| Crystal | Space group | Case | Functional | Result | measured |
|---|---|---|---|---|---|
| InAu2Sb | P4/mmm, no. 123 | -0.5% uniaxial strain along [100] | PBEsol | V/N 22.4 A^3/atom | - |
| CsMnOsO6 | P-31m, no. 162 | - | PBEsol | heat of formation -1.35 eV atom⁻¹ | - |
| EuPd5 | P6/mmm, no. 191 | -0.5% biaxial strain in the (0001) plane | PBEsol | magnetic moment per atom 1.08 μB per atom | - |
| Co2FeNi3 | P4/mmm, no. 123 | - | HSE06 | DOS within ~0.2 eV of E_F 0.421 states/eV per atom; spin polarisation of the electronic states near the Fermi level -51.98 %; largest local spin magnetic moment μ_spin 3.143 μB | - |
| K4AuCuAsP | Cm, no. 8 | at 1 GPa | N12 | V/N 26.3 A^3/atom | - |
| TaGa2O4 | Imma | - | r2SCAN | density ρ 6.502 g cm⁻³; mean nearest-neighbor separation 2.064 angstrom; a-axis lattice constant 6.067 angstrom; lattice parameter b 7.182 angstrom; cell parameter along the c axis 9.011 angstrom; ⟨d⟩ from the Ta site to its 6 NNs 2.010 angstrom | - |
| RbLiH2Br2Cl2 | C2, no. 5 | C2 order with 22% unlike pairs | HSE06 | density ρ 2.524 g cm⁻³; mean nearest-neighbor separation 1.925 angstrom; a-axis lattice constant 10.64 angstrom; lattice parameter b 8.293 angstrom; cell parameter along the c axis 10.50 angstrom; cell angle beta (conventional cell) 112.5 ° | - |
| InAl4PSb4 | R3m, no. 160 | on the lattice of GaAl4PSb4 | HSE06 | theoretical E_gap 0.37 eV | - |
| HfZr3Pb2As2 | P3m1, no. 156 | - | PBEsol | heat of formation -0.68 eV atom⁻¹ | - |
| Mg7Se5Te2 | R3m, no. 160 | +2% uniaxial strain along [11-20], other dimensions held | PBEsol | directionally averaged hole effective mass (harmonic mean) 0.514 m_e; energy relative to the unstrained structure 2.227 meV atom⁻¹; uniaxial tensile stress (negative in compression) 1.296 GPa | - |
| Sn3Cl4Br2 | P-3m1 | - | GLLB-SC | directionally averaged hole effective mass (harmonic mean) 1.977 m_e | - |
| MgPt2 | Fd-3m | - | PBEsol | DOS within ~0.2 eV of E_F 0.706 states/eV per atom | - |
| Ag2Sb2MnTe6 | C2/m, no. 12 | - | PBEsol+DMFT | theoretical E_gap 0.00 eV | - |
| TiNbPd8 | P4/m | at 4 GPa | HISS | V/N 14.7 A^3/atom | - |
| NaBeAs | P4/nmm, no. 129 | - | SevenNet-0 (machine-learned potential) | heat of formation -0.45 eV atom⁻¹ | - |
| HfTiGe2O8 | I-4, no. 82 | - | HSE06 | theoretical min. direct gap 4.343 eV; 50th-percentile optical transition energy 9.634 eV | - |
| BeCd5Te6 | P3m1, no. 156 | +2.4% biaxial strain in the (11-20) plane, other dimensions held | r2SCAN | directionally averaged hole effective mass (harmonic mean) 0.287 m_e; energy relative to the unstrained structure 10.30 meV atom⁻¹; mean biaxial stress (tension positive) 2.111 GPa | - |
| Cu2CdSnS4 | P1 | - | MACE-MPA-0 (machine-learned potential) | energy relative to the I-42m ordering 73.22 meV atom⁻¹ | - |
| Gd2CoAl4Si2 | I4/mmm, no. 139 | - | MACE-MPA-0 (machine-learned potential) | V/N 18.3 A^3/atom | - |
| UCo2 | Fd-3m, no. 227 | - | PBEsol | heat of formation -0.25 eV atom⁻¹ | - |
| cubic PbTiO3 | Pm-3m, no. 221 | - | r2SCAN | 50th-percentile optical transition energy 5.723 eV | - |
| MnGe | P2_13, no. 198 | +2% biaxial strain in the (111) plane | LDA | DOS within ~0.2 eV of E_F 0.438 states/eV per atom; spin polarisation of the electronic states near the Fermi level -28.80 %; largest local spin magnetic moment μ_spin 2.306 μB | unstrained MnGe (B20 cubic, P213): ordered moment = 1.83 μB (for Mn, 10 K, neutron powder diffraction) |
| Ga6NAs5 | P3m1, no. 156 | - | r2SCAN | V/N 20.8 A^3/atom | - |
| In7GaAs4Bi4 | Pm, no. 6 | +1% uniaxial strain along [010] | r2SCAN | a-axis lattice constant 7.775 angstrom; lattice parameter b 4.549 angstrom; cell parameter along the c axis 15.01 angstrom; density ρ 6.388 g cm⁻³; mean nearest-neighbor separation 2.703 angstrom; minimum first-shell distance around Bi 2.729 angstrom | - |
| CoIrPt4Al8 | C2/m, no. 12 | -2.4% biaxial strain in the (010) plane | HSE06 | DOS within ~0.4 eV of E_F 0.127 states/eV per atom; energy relative to the unstrained structure 19.30 meV atom⁻¹; mean biaxial stress (tension positive) -9.119 GPa | - |
| Ta3Fe | Pm-3n | - | HISS | compression modulus 247 GPa | - |
| La2NiSn | Pnma | - | HSE12s | DOS within ~0.4 eV of E_F 0.568 states/eV per atom | - |
| TiFePd2 | I4/mmm, no. 139 | - | HSE06 | magnetic moment per atom 0.75 μB per atom | - |
| TaCo2Al5 | I4/mmm | at 3 GPa | LDA | DOS within ~0.2 eV of E_F 0.207 states/eV per atom | - |
| triclinic tetrathiafulvalene (C6H4S4) | - | at 3 GPa | PBEsol+D3 | theoretical E_gap 1.45 eV | - |
| Ge5Si2 | R3m, no. 160 | at 1.5 GPa | r2SCAN | volume change -1.794 % | - |
| V5Mn4Cu | P4/mmm, no. 123 | at 9 GPa | SevenNet-l3i5 (machine-learned potential) | V/N 11.6 A^3/atom | - |